Calculated properties

Q: What does SevenNet-l3i5 (machine-learned potential) give for FeNiO2 in C2/m (+0.5% uniaxial strain along [010]) (remark: doubtful: it relaxed to a cell whose proportions differ from the given one's by over 8%)?
A: The atomic volume is 10.2 Å³ per atom.

As measured, AlN (P63mc) has a volume of 10.43 Å³/atom (diffraction).
Task: estimate the PET-OMat-S+D3(BJ) (machine-learned potential) result for AlN.
Answer: atomic volume 10.4 Å³ per atom

Q: What does PET-OMAD-S (machine-learned potential) give for CuPt in No. 99 (-3% uniaxial strain along [100])?
A: The atomic volume is 13.1 Å³ per atom.

Experiment gives InN (P63mc) a volume of 15.39 Å³/atom (diffraction).
Q: What does GGA-PBEsol give for B1 InN?
A: The atomic volume is 12.9 Å³ per atom.

Task: estimate the PET-OMat-S (machine-learned potential) result for BiRuZr in No. 189 (at 8 GPa).
Answer: atomic volume 19.4 Å³ per atom

Task: estimate the GGA-PBE result for NbTaCN in No. 156 (+1% biaxial strain in the (0001) plane).
Answer: atomic volume 11.1 Å³ per atom

Task: estimate the LAK result for Mo3Ni2Si10 in I4/mmm.
Answer: atomic volume 14.6 Å³ per atom

Q: What does SevenNet-0 (machine-learned potential) give for AlGa2InS6 in No. 8 (remark: doubtful: it relaxed to a cell whose proportions differ from the given one's by over 8%)?
A: The atomic volume is 23.8 Å³ per atom.

Task: estimate the SevenNet-l3i5 (machine-learned potential) result for Ru5Ni3Ge4 in Pmm2.
Answer: atomic volume 13.4 Å³ per atom

Q: What does rev-vdW-DF2 give for InGaSe2 in R3m?
A: The atomic volume is 27.2 Å³ per atom.

Q: What does PBE+D4 give for CuPt-ordered Ga2PAs?
A: The atomic volume is 21.5 Å³ per atom.

Task: estimate the MACE-MPA-0 (machine-learned potential) result for AlMoTi in No. 216.
Answer: atomic volume 18.7 Å³ per atom

Q: What does DFT-LDA give for TiZrHf2N4 in No. 8 (+1.5% biaxial strain in the (001) plane)?
A: The atomic volume is 11.0 Å³ per atom.

Q: What does GGA-PBE give for Ga2AsSb in No. 25 (+2% biaxial strain in the (001) plane)?
A: The atomic volume is 27.5 Å³ per atom.

Q: What does MACE-MPA-0 (machine-learned potential) give for L21 GaMnNi2 (+1.5% biaxial strain in the (111) plane)?
A: The atomic volume is 12.6 Å³ per atom.

Task: estimate the rev-vdW-DF2 result for Mo3WTe8 in No. 187.
Answer: atomic volume 25.4 Å³ per atom